According to HSE06, a neutral germanium-on-titanium antisite defect (Ge_{Ti}) (15-fold site) in Ti3GeN (Cmcm, orthorhombic) (vs. pure elements, 30 atoms/cell) (remark: doubtful: it includes the strain energy of another functional's geometry) has a formation energy of 4.03 eV. At the PET-OMat-S (machine-learned potential) level, a (110)-oriented AlRuVTa surface (F-43m, cubic) (film 4.4 angstroms in thickness) shows a surface energy of 2.16 J/m2. At the PET-OMat-S (machine-learned potential) level, a (001)-oriented PtCo surface (P4/nmm, tetragonal) (film 14.4 angstroms in thickness) shows a surface energy of 1.85 J/m2. At the r²SCAN+D3(BJ) level, antimony incorporated on the tellurium sublattice (Sb_{Te}) (site 5 of 5) in Hf3STe5 (P3m1, trigonal) (1 in every 20 substituted) shows a substitution energy of 1.62 eV. According to PBEsol0+SOC, a neutral phosphorus-on-arsenic antisite defect (P_{As}) in Al6P2AsSb3 (P3m1, trigonal) (48-atom supercell) has a computed widest gap near the Fermi level of 1.277 eV and a computed gap between filled and empty levels of 1.277 eV. According to PBEsol, a (110)-oriented full-Heusler SnPd2Y surface (film 4.7 angstroms in thickness) has a surface energy of 1.07 J/m2. At the SevenNet-0 (machine-learned potential) level, a neutral Cu vacancy in NiCuSn2 (Pmma) (32-atom cell, from the pure elements) shows a formation energy of 0.51 eV. At the HSEsol level, the (001) surface of RhPt8Al2 (C2/m) (11.8 Å film) shows a density of states within about 0.2 eV of the Fermi level of 0.534 states/eV per atom. According to r2SCAN, a neutral titanium vacancy defect (Vac_{Ti}) in AlCuTi (I4mm, tetragonal) (vs. pure elements, 27 atoms/cell) has a formation energy of 2.44 eV. At the r2SCAN level, S substituting for P (6-fold site) in RbKAuP (Amm2) (1 in 8) shows a lattice constant a of 6.217 Å, a lattice constant b of 9.993 Å, a lattice constant c of 7.564 Å, a mean distance from the doped site to its 2 nearest neighbours of 2.503 Å and a change in volume per atom of -1.322 %. According to HISS, Ba3SiI2 (Fddd, orthorhombic) has a computed smallest direct gap of 0.706 eV. At the PBEsol level, a (010)-oriented Ti5NbC6 surface (C2/m, monoclinic) (film 4.6 angstroms in thickness) shows a density of states within about 0.2 eV of the Fermi level of 0.512 states/eV per atom. According to r²SCAN+D3(BJ), a (11-20)-oriented InZr4C2S surface (P-6m2, hexagonal) (film 8.4 angstroms in thickness) has a density of states within about 0.2 eV of the Fermi level of 0.583 states/eV per atom. According to r2SCAN, indium incorporated on the silver sublattice (In_{Ag}) in CsCl-type AgLa (1 in every 16 substituted) has a lattice constant a of 3.825 Å, a mean distance from the doped site to its 8 nearest neighbours of 3.378 Å and a change in volume per atom of 0.772 %. According to HISS, a slab model of the (110) surface of In4Eu (approx. thickness 9 Å, Sn instead of the outermost In) has a net magnetic moment of 1.43 μB/atom. According to PBEsol, Zr2Pd2Au (Cmcm) has a formation energy of -0.70 eV/atom. According to HSE06, a (110)-oriented Ni5Pt surface (P4/mmm, tetragonal) (film 5.5 angstroms in thickness) has a computed band gap of 0.00 eV. According to LDA, a neutral cobalt vacancy defect (Vac_{Co}) (next to 2 Al and 10 Co) in AlCo5 (P-62m, hexagonal) (36-atom supercell) has a density of states within about 0.4 eV of the Fermi level of 1.272 states/eV per atom, a spin polarisation near the Fermi level of -51.21 %, a net spin moment of the cell of 37.83 μB and a largest spin moment on one atom of 1.403 μB. According to r2SCAN, a neutral Al interstitial in MnPt2Al4 (R-3m) (28-atom cell, from the pure elements) has a formation energy of 2.02 eV. At the r2SCAN level, Cu6CaSi2 (P4/mmm, tetragonal) shows a density of states within about 0.4 eV of the Fermi level of 0.279 states/eV per atom. According to optB86b-vdW, the (110) surface of SrZrPt2 (P4/mmm) (12.0 Å film) has a density of states within about 0.2 eV of the Fermi level of 0.647 states/eV per atom. According to PBEsol, ZnNi12Sb3 (P4/mmm, tetragonal) has a formation energy of -0.18 eV/atom. According to HSE06, a (10-10) film of Ca3MnGa3Ge2 (about 12 Å thick (on the ordered crystal's own axes), with Y for the outermost Ca) has a net magnetic moment of 0.44 μB/atom. At the PET-OMat-S (machine-learned potential) level, Ni2ZrGe3 (I4/mmm, tetragonal) shows a formation energy of -0.48 eV/atom. According to PBEsol, tungsten incorporated on the niobium sublattice (W_{Nb}) in C40 NbGe2 (1 in every 9 substituted) has a substitution energy of 1.39 eV. According to HSE12, a (100)-oriented NiCo3Mn4 surface (I4/mmm, tetragonal) (film 6.0 angstroms in thickness) has a work function of 4.03 eV. According to r²SCAN+SOC, GaCuLaCa (F-43m, cubic) has a formation energy of -0.35 eV/atom. At the r²SCAN+D3(BJ) level, a nanosheet of Bi2Sb2STe5 (Cm, monoclinic) (1L) shows an electron affinity of 4.34 eV. According to CAM-B3LYP, BiSb3Te3S3 (Pm, monoclinic) has a computed band gap of 3.03 eV. At the HSE06 level, Cl substituting for S (site 1 of 2) in MgCu2SiS3Se (Cm) (1 in 15) shows a computed widest gap near the Fermi level of 1.422 eV, a computed gap between filled and empty levels of 1.422 eV, a net spin moment of the cell of 1 μB and a largest spin moment on one atom of 0.267 μB. At the r2SCAN level, a neutral S vacancy (site 8 of 8) in MgZn3S4 (P3m1) (48-atom cell) shows a computed widest gap near the Fermi level of 2.386 eV and a computed gap between filled and empty levels of 2.386 eV. Measurements on Zn0.75Mg0.25S (alloy, P63mc) find a band gap of 3.95 eV (film, 300 K, optical transmission). According to HSE06, a (10-10)-oriented Rh2Ir7 surface (P-31m, trigonal) (film 8.1 angstroms in thickness) has a work function of 4.59 eV.